First-principles data

tetragonal Zr₄CoGa in P4/mcc, tetragonal, neutral zirconium-on-gallium antisite defect, 24-atom cell, μi = μi(pure element) by BEEF-vdW (remark: doubtful: it includes the strain energy of another functional's geometry) -> formation enthalpy 1.87 eV
tetragonal MgYPd₅P₂ in P4/mmm, tetragonal, cobalt replacing palladium (14-fold site), 1 of 20 replaced by HSE06 (remark: doubtful: it includes the strain energy of another functional's geometry) -> energy of substitution 1.09 eV
orthorhombic Cu₃AsS₄ in Pmn2₁, orthorhombic, tungsten replacing arsenic, 1 of 4 replaced by HSE06 -> calculated widest band gap in the vicinity of the Fermi level 0.947 eV [lab value: undoped Cu3AsS4 (Pmn21): band gap = 1.24 eV]
RbSrCl2Br in P4/mbm, (100) surface, 11.4 Å film by SCAN -> calculated min. direct gap 5.022 eV
monoclinic ordered Sn₀.₅GeSi₁.₅N₄ in Cc, monoclinic by HSE06 -> volume 12.0 Å3/atom
Al6Ge5 in R-3c, Se substituting for Ge (4-fold site), 1 in 30 by r²SCAN -> a-axis length 11.45 angstrom, length of lattice vector c 11.69 angstrom, average distance from the dopant site to its 4 nearest neighbors 2.586 angstrom, volumetric strain based on volume per atom 0.060 %
tetragonal TaNO in I4₁md, tetragonal, neutral vacancy on the tantalum sublattice, simulation box of 30 atoms by r²SCAN -> average outward breathing displacement of the defect's nearest neighbours 0.142 angstrom, maximum change in position of a host atom 0.403 angstrom
cubic Fr₂LuAgBr₆ in Fm3̄m, cubic, neutral francium interstitial, simulation box of 30 atoms by GAM -> calculated widest band gap in the vicinity of the Fermi level 2.455 eV, calculated gap between the highest occupied and lowest unoccupied levels 0.000 eV